{"formula": "C4H10N2O2", "sg": "Pnma", "xc": "r2SCAN+rVV10", "volume [Å³ per atom]": 9, "lab value": "volume = 10.03 Å³/atom (293 K, diffraction)"}
{"formula": "K4TiS4", "sg": "P42/nmc, No. 137", "xc": "r2SCAN+rVV10 shifted to the HSE06 gap", "refractive index at long wavelengths": 1.94, "electronic permittivity": 3.76, "refractive index at 589 nm": 2.03, "birefringence at long wavelengths": 0.005, "birefringence at 589 nm": 0.007, "Abbe number": 13}
{"formula": "Ba4Bi3O10", "sg": "I4/mmm, No. 139", "xc": "DFT-r2SCAN", "mean Bader charge (Ba) [e]": 1.59, "mean Bader charge (Bi) [e]": 2.21, "mean Bader charge (O) [e]": -1.30}
{"formula": "Cs3Ho2Br9", "sg": "R-3c, No. 167", "xc": "r2SCAN+rVV10", "electron mass (in the ab plane) [m_e]": 9.9, "electron mass (along c) [m_e]": 1.6}
{"formula": "FrGdZnSe3", "sg": "Cmcm, No. 63", "xc": "r2SCAN+rVV10", "net moment [μB per atom]": 0.0}
{"formula": "LiCaPuF8", "sg": "C2", "xc": "DFT-r2SCAN", "volume [Å³ per atom]": 13}
{"formula": "Ti2IrSi2", "sg": "P4/mbm", "xc": "DFT-r2SCAN", "calculated band gap [eV]": 0.0}
{"formula": "TlLaCdCl6", "sg": "P-31c, No. 163", "xc": "r2SCAN+rVV10", "field gradient Vzz (Cd) [×10²¹ V/m²]": -0.45, "field gradient's asymmetry (Cd)": 0.00, "field gradient Vzz (Cl) [×10²¹ V/m²]": 5.26, "field gradient's asymmetry (Cl)": 0.90, "quadrupole coupling size (Cl) [MHz]": 10.4, "highest NQR line (Cl) [MHz]": 5.86}
{"formula": "NaCdGe", "sg": "Imm2", "xc": "DFT-r2SCAN", "colour CIELAB (L*)": 76, "colour CIELAB (a*)": -3, "colour CIELAB (b*)": -6, "colour CIELAB (C*)": 7}
{"formula": "BaPtAl9", "sg": "P63/mmc, No. 194", "xc": "DFT-r2SCAN", "interband ε2 (0.5 eV)": 65, "interband ε2 (0.75 eV)": 62, "interband ε2 (1 eV)": 61, "interband ε2 (1.25 eV)": 52, "interband ε2 (1.5 eV)": 35, "interband ε2 (2 eV)": 34}
{"formula": "Ag2CdIBr3", "sg": "P1, No. 1", "xc": "r2SCAN+rVV10 shifted to the HSE06 gap", "refractive index at 589 nm (at 59° from a)": 2.07, "refractive index at 589 nm (at 24° from b)": 2.08, "refractive index at 589 nm (at 31° from c)": 2.10}
{"formula": "VRh6Sb", "sg": "P4/mmm, No. 123", "xc": "DFT-r2SCAN", "field gradient Vzz (V) [×10²¹ V/m²]": 0.88, "field gradient's asymmetry (V)": 0.00, "quadrupole coupling size (V) [MHz]": 1.11, "highest NQR line (V) [MHz]": 0.238, "field gradient Vzz (Sb) [×10²¹ V/m²]": 6.65, "field gradient's asymmetry (Sb)": 0.00}
{"formula": "Sr3ScTi2O9", "sg": "P-3m1, No. 164", "xc": "DFT-r2SCAN", "resistivity times mean free path along worst axis [×10⁻¹⁶ Ω m²]": 45.9, "spin polarisation of current [%]": -98}
{"formula": "CoIrZn", "sg": "I4mm, No. 107", "xc": "DFT-r2SCAN", "states at Fermi level with spin-orbit coupling [per eV per atom]": 0.42, "cohesive energy with spin-orbit coupling [eV/atom]": 4.22}
{"formula": "SrAu2Zn6", "sg": "P4/mmm, No. 123", "xc": "DFT-r2SCAN", "field gradient Vzz (Sr) [×10²¹ V/m²]": 4.28, "field gradient's asymmetry (Sr)": 0.00, "quadrupole coupling size (Sr) [MHz]": 31.6, "highest NQR line (Sr) [MHz]": 5.26}
{"formula": "Ca2MgAl2Si3O12", "sg": "P-1", "xc": "DFT-r2SCAN", "nearest neighbours (Si–O) [Å]": 1.59, "nearest neighbours (Al–O) [Å]": 1.73, "nearest neighbours (Mg–O) [Å]": 2.03, "nearest neighbours (Ca–O) [Å]": 2.32}
{"formula": "Li2AuGe", "sg": "F-43m", "xc": "DFT-r2SCAN", "energy of formation [eV per atom]": -0.5}
{"formula": "C30H22Br8Cd2N4O12", "sg": "P-1, No. 2", "xc": "r2SCAN+rVV10", "energy of formation [eV per atom]": -0.3}
{"formula": "Ba6Ag5Ga", "sg": "Immm, No. 71", "xc": "DFT-r2SCAN", "mean Bader charge (Ba) [e]": 1.13, "mean Bader charge (Ag) [e]": -1.08, "mean Bader charge (Ga) [e]": -1.37}
{"formula": "MnScF5", "sg": "C2/c", "xc": "DFT-HSE06", "calculated band gap [eV]": 5.8}
{"formula": "BaRh6Sb4", "sg": "P-6m2, No. 187", "xc": "DFT-r2SCAN", "mean interband ε2 from 800 to 2500 nm": 26}
{"formula": "TiSn2V2S6", "sg": "C2/m", "xc": "DFT-r2SCAN", "states at Fermi level with spin-orbit coupling [per eV per atom]": 0.26}
{"formula": "hexagonal Na3Bi", "sg": "P63/mmc, No. 194", "xc": "r2SCAN+rVV10 shifted to the HSE06 gap", "refractive index at long wavelengths": 3.25, "electronic permittivity": 10.5, "refractive index at 589 nm": 4.12, "birefringence at long wavelengths": 0.168, "birefringence at 589 nm": 0.683, "onset of direct absorption at 1 per μm [eV]": 0.43}
{"formula": "C20H14BN", "sg": "P21, No. 4", "xc": "DFT-HSE06", "calculated least direct gap [eV]": 2.93, "calculated band gap with spin-orbit coupling [eV]": 2.85}